When La2Au3Ge in Pmm2 is calculated with r2SCAN, the C11 is 84.4 GPa, the C12 is 64.5 GPa, the C13 is 56.0 GPa, the C22 is 158 GPa, the C23 is 92.0 GPa and the C33 is 154 GPa.
We ran r2SCAN on In2Pd4SrY in P-6m2 (remark: metallic, and in good metals electrons carry most of the heat) and found that its bulk modulus divided by modulus of rigidity is 2.41, its longitudinal wave speed c_L is 3.74 km s⁻¹, its shear wave velocity is 1.94 km s⁻¹, its Debye sound velocity v_D is 2.17 km s⁻¹, its Debye temperature T_D is 231 K and its minimal lattice thermal conductivity (k_min) is 0.54 W m-1 K-1.
When Na3Ce5Cl18 in P-6 is calculated with r2SCAN+U, the magnetisation μ_0M is 0.054 T.
When CaPt2AlSn in P4/nmm is calculated with r2SCAN, the average atomic basin volume of calcium from Bader analysis is 14.0 Å3, the average atomic basin volume of platinum from Bader analysis is 29.3 Å3, the average atomic basin volume of aluminum from Bader analysis is 7.3 Å3 and the average atomic basin volume of tin from Bader analysis is 21.3 Å3.
We ran r2SCAN+rVV10 on AsCl6CsPb in P312 and found that its Cs 5p electron count per atom (filled states) is 6.0, its normalized first moment of the occupied Cs 5p projected density of states about the VBM is -6.52 eV, its Pb 6s electron count per atom (filled states) is 2.0, its normalized first moment of the occupied Pb 6s projected density of states about the VBM is -5.76 eV, its Pb 6p electron count per atom (filled states) is 1.2 and its As 4s electron count per atom (filled states) is 2.0.
We ran r2SCAN+rVV10 on C9H8Cl3NO2 in P-1 and found that its DOS effective mass m_d* of the conduction band is 6.2 m0, its 300 K effective density of conduction-band states N_C is 3.9e+20 per cm³, its energy of the next conduction band above the lowest one is 0.01 eV, its hole mass is 10 m0, its m_dh* is 9.3 m0 and its effective density of states for holes at T = 300 K is 7.1e+20 per cm³.
When Ba2CuF14Fe2Zn in C2/c is calculated with r2SCAN+U, the hole effective mass along [010] is 24 m0.
We ran r2SCAN on As4NiPd3Sr2 in P-4m2 and found that its abs. cross section per particle volume (small sphere in water, 400–700 nm) is 30 μm²/μm³ and its abs. cross section per particle volume (small sphere in water, 700–1350 nm) is 6.6 μm²/μm³.
We ran r2SCAN on Li2Ba2Pb7(P4O13)2(P2O7)2 in P-1 and found that its P 3p electron count per atom (filled states) is 1.1, its normalized first moment of the occupied P 3p projected density of states about the VBM is -5.46 eV, its O 2p electron count per atom (filled states) is 5.0 and its normalized first moment of the occupied O 2p projected density of states about the VBM is -2.92 eV.
When C3H3N3O2 in P21/c is calculated with r2SCAN+rVV10, the average volume per atom is 9.4 Å³/atom. Experiment gives it a volume of 9.97 Å³/atom (diffraction).
We ran r2SCAN on MnSc2Se2S2 in Cm and found that its ΔH_f is -1.76 eV/atom.
We ran r2SCAN+U shifted to the HSE06 gap on Mn3(AsO4)(OH)4 in Pnma and found that its absorption threshold for vertical transitions at α = 1 μm⁻¹ is 3.02 eV, its calculated absorption onset relative to the band gap is 0.04 eV, its absorption threshold for vertical transitions at α = 10 μm⁻¹ is 3.39 eV, its direct absorption coefficient at 589 nm is 0.00 per μm and its ideal solar conversion efficiency of a 0.5 micron thick PV cell without phonon-assisted absorption is 3.5 %.
We ran r2SCAN+rVV10 on TlBeGaCl4 in P21/m and found that its E_hull is 52 meV atom⁻¹, its cohesive energy per atom is 3.41 eV/atom, its density ρ is 4.12 g/cm^3 and its formation energy E_f calculated with spin–orbit coupling (SOC) is -1.303 eV/atom.
We ran r2SCAN on Cr7Te8 in C2/m and found that its magnetisation μ_0M is 0.83 T and its spin polarisation P(E_F) is 100 %.
We ran r2SCAN+U on EuPd3 in Pm-3m and found that its mean combined spin moment of each Eu atom and the polarization it induces is 6.88 Bohr magnetons.
When ordered Zr0.5Ti0.5As in P63mc is calculated with r2SCAN (remark: metallic, and in good metals electrons carry most of the heat), the bulk modulus divided by modulus of rigidity is 1.67, the longitudinal wave speed c_L is 5.97 km s⁻¹, the shear wave velocity is 3.44 km s⁻¹, the Debye sound velocity v_D is 3.82 km s⁻¹, the Debye temperature T_D is 428 K and the minimal lattice thermal conductivity (k_min) is 1.0 W m-1 K-1.
We ran HSE06 on AsCeClO4 in C2/m and found that its calculated smallest valence-to-conduction band separation at the same k-point is 2.44 eV, its calculated band gap including spin-orbit coupling is 2.34 eV and its calculated minimum vertical band gap in the presence of SOC is 2.34 eV.
When CsGeS3Tl in P-1 is calculated with r2SCAN+rVV10 shifted to the HSE06 gap, the absorption threshold for vertical transitions at α = 1 μm⁻¹ is 3.03 eV, the calculated absorption onset relative to the band gap is 0.38 eV, the absorption threshold for vertical transitions at α = 10 μm⁻¹ is 3.27 eV, the direct absorption coefficient at 589 nm is 0.00 per μm and the ideal solar conversion efficiency of a 0.5 micron thick PV cell without phonon-assisted absorption is 3.8 %.
We ran r2SCAN on ordered Sr0.5Ca0.5N2 in C2 and found that its bulk modulus divided by modulus of rigidity is 1.90, its longitudinal wave speed c_L is 5.69 km s⁻¹, its shear wave velocity is 3.17 km s⁻¹, its Debye sound velocity v_D is 3.53 km s⁻¹, its Debye temperature T_D is 434 K and its minimal lattice thermal conductivity (k_min) is 1.1 W m-1 K-1.
We ran r2SCAN on NS2Y3 in P-3m1 and found that its ΔH_f is -2.13 eV/atom.
We ran r2SCAN shifted to the HSE06 gap on AgF8K4Rb3 in C2/m and found that its static index of refraction (electronic only) is 1.45, its high-frequency dielectric constant is 2.10, its refractive index at 589 nm is 1.46, its optical birefringence (λ → ∞) is 0.000, its double refraction for 589 nm light is 0.000 and its Abbe number is 80.
We ran r2SCAN+rVV10 on Cl6HRe in P-1 and found that its hole effective mass at 17° from the b axis is 4.5 m0, its hole effective mass at 20 degrees from the crystallographic a direction is 5.8 m0 and its valence-band hole effective mass at an angle of 16° to the reciprocal axis c* is 13 m0.
When potassium tetrachlorochromate(II) (K2CrCl4) in P4/mmm is calculated with r2SCAN+U+rVV10, the E_hull is 30 meV atom⁻¹ and the density ρ is 2.24 g/cm^3.
When Co4MnSi2V in R-3m is calculated with r2SCAN, the local magnetic moment on V is 0.36 Bohr magnetons and the local magnetic moment on Mn is 3.27 Bohr magnetons.
We ran HSE06 on C8H24As6BiN2RbS12 in R-3 and found that its calculated band gap is 2.78 eV.
We ran r2SCAN on DyNiZn in P-62m and found that its width of the hyperbolic region is 0.00 eV and its average imaginary part of the interband relative permittivity (800–2500 nm) is 45.
When CuGaCl4 in P-42c is calculated with r2SCAN, the valence-band separation E_v1 − E_v2 is 0.00 eV.
We ran r2SCAN on alpha-scandium and found that its average imaginary part of the interband relative permittivity (800–2500 nm) is 24.
We ran r2SCAN + spin-orbit coupling on Ba2PI in R-3m and found that its r2SCAN+SOC band gap is 1.47 eV.
We ran r2SCAN+rVV10 on BaSr2PbI8 in P2/m and found that its Ba 5p electron count per atom (filled states) is 6.0, its normalized first moment of the occupied Ba 5p projected density of states about the VBM is -12.31 eV, its Pb 6s electron count per atom (filled states) is 2.0, its normalized first moment of the occupied Pb 6s projected density of states about the VBM is -6.76 eV, its Pb 6p electron count per atom (filled states) is 1.5 and its I 5p electron count per atom (filled states) is 5.6.
We ran r2SCAN on Co2VZn in Fm-3m and found that its average atomic basin volume of vanadium from Bader analysis is 9.7 Å3, its average atomic basin volume of cobalt from Bader analysis is 12.7 Å3 and its average atomic basin volume of zinc from Bader analysis is 11.4 Å3.
We ran r2SCAN on La3Fe7Ga2 in R-3m and found that its ρ × λ (worst axis) is 42.6 ×10⁻¹⁶ Ω m².